HfCo2In (Fm-3m) was studied in optB86b-vdW, where its V/N equals 14.8 Å³ per atom.
Ga<sub>2</sub>InNAs<sub>2</sub> (Imm2, #44) was studied in PET-OMAD-S (machine-learned potential) (remark: without LO-TO splitting), where its top zone-centre optical mode equals 438 cm⁻¹.
Within DFT (PBEsol), AuFeI4 (I-4) (on the lattice of AgFeI4) is found to have a net magnetic moment μ of 0.81 μB/atom.
Within mTASK, AlGa<sub>4</sub>CuTe<sub>8</sub> (P-42m, #111) is found to have an average electron effective mass of 0.22 m_e.
vacancy-ordered double perovskite rubidium hexabromoplatinate was studied in HSE06@PBE, where its computed lowest direct band-gap energy E<sub>dir</sub> equals 2.162 eV.
NbO (Pm-3m) was studied in DFT-LDA, where its average DOS within approximately ±0.2 eV of the Fermi level equals 0.389 states/eV per atom.
Within PET-MAD-S 1.6 (machine-learned potential), barium hexafluorostannate (#225) (remark: without LO-TO splitting) is found to have a top zone-centre optical mode of 592 cm⁻¹.
VCuN<sub>2</sub> (R-3m, #166) was studied in PET-OMAD-S (machine-learned potential), where its V/N equals 8.9 Å³ per atom.
Within PET-MAD-S 1.6 (machine-learned potential), BiO<sub>2</sub> (bismuth tetroxide) (C2/c, #15) (+1% uniaxial strain along [001]) is found to have a V/N of 14.3 Å³ per atom. In the lab, unstrained BiO2 (C2/c) shows a volume of 13.98 Å³/atom (diffraction).
Within WC, LaRbKSbSe<sub>4</sub> (P2/m, #10) is found to have a computed lowest direct band-gap energy E<sub>dir</sub> of 1.461 eV.
Pb<sub>5</sub>CdS<sub>2</sub>Se<sub>4</sub> (P1, #1) (on the lattice of CdHg5S2Se4) was studied in r2SCAN meta-GGA, where its ⟨d<sub>NN</sub>⟩ equals 2.726 Å and its mean distance between the lead site and the 4 closest atoms equals 2.908 Å.
Within HSE06 hybrid DFT, Ta<sub>2</sub>ZrNbSi<sub>2</sub> (I4mm, #107) is found to have a heat of formation of -0.69 eV/atom.